Computed values

Task: estimate the HSEsol result for AgLiS (space group F-43m).
Answer: calculated smallest direct gap 1.494 eV, hole eff. mass (directional harmonic avg.) 0.393 mₑ, Hill-averaged shear modulus GH 23.18 GPa, E_Hill 61.55 GPa, C11 89.70 GPa and C12 44.54 GPa

Task: estimate the rSCAN result for AlAgTe2 (space group P-4m2).
Answer: calculated smallest direct gap 1.016 eV
Experimentally, AlAgTe2 (I-42d) has a band gap of 2.27 eV (300 K, room-temperature measurement quoted from Tell et al.).